Simulation summary

compound	symmetry	case	observed	method	remark	calculated band gap [eV]
Ta2BaS4	Pbcm, no. 57	-	-	HSE06	-	0.96
Ta2O5	C2/m	-	Ta2O5 (phase not stated): band gap = 3.9 eV	HSE06	-	4.82
BiCsO2	C2/c, no. 15	-	-	HSE06	-	3.42
Ta3IrBa3RbCsO13	Cmcm, no. 63	-	-	r2SCAN+rVV10	-	0.30
Al2RbCsTe4	C2/c, no. 15	-	-	HSE06	-	2.83
In2BaTe4	Cccm, no. 66	-	-	HSE06	-	1.66
CaMg2Zr3N6	P-3m1	-	-	an optimally tuned hybrid with spin-orbit coupling	-	1.68
InCu2BS4	I-4, no. 82	-	-	HSE06	-	2.46
Sc2Ga4O9	C2/m	-	-	HSE06	-	4.75
Zr8C7O2	P-3m1, no. 164	-	-	r2SCAN	-	0.00
Tm2O2CN2	P-3m1, no. 164	-	-	HSE06	4f levels left out	5.29
orthorhombic BiB3O6	-	-	BiB3O6 (C2): band gap = 4.55 eV (single crystal)	HSE06	-	5.44
CmGe26Si26P	R3m, no. 160	-	-	r2SCAN	-	0.38
D019 Ir3W	-	-	-	r2SCAN	-	0.00
NbGaSi22O48	P1, no. 1	-	-	HSE06	-	5.75
In2Zn4O7	P63/mmc, no. 194	-	-	r2SCAN	-	1.13
Bi2Pb3S6	R-3m, no. 166	-	-	HSE06 with spin-orbit coupling	-	0.58
Y2Se3	Ia-3	-	-	HSE06	-	2.66
chalcopyrite ZnGeP2	I-42d, no. 122	-	band gap = 2.0 eV (single crystal, absorption edge and electroreflectance)	HSE06+D3	-	1.87
Cd2ZnBeSe4	Pmn21	-	-	HSE06	-	2.19
Hg10GdLiSe4S8	P1, no. 1	-	-	HSE06	-	0.76
Mg4KP3	Cmcm, no. 63	-	-	HSE06	-	2.42
ZnAlON	P21/c	-	-	HSE06	-	3.53
Ga6InNbSb8	F-43m, no. 216	-	-	HSE06	-	0.91
Bi2S3	R-3m, no. 166	-	Bi2S3 (orthorhombic, Pnma): band gap = 1.25 eV	DD-r2SCANH with spin-orbit coupling	-	0.93
FeZnYBaO5	P4mm, no. 99	-	-	HSE06	-	2.28
SnSr2O4	Cmce, no. 64	-	optical gap = 4.6 eV (roughly, at an unstated temperature, by optical absorption)	r2SCANh	-	4.60
AlRh5As2	Pbam, no. 55	NM calculation	-	r2SCAN+rVV10	-	0.00
Bi2Ca5Se2	C2/m, no. 12	-	-	HSE06	-	0.41
Au2Mo3N2	P63/mmc, no. 194	-	-	r2SCAN	-	0.00
Y3ZrPt12	P4/mmm	-	-	r2SCAN	-	0.00
Sn3Li2O7	Pnma, no. 62	-	-	HSE06	-	3.79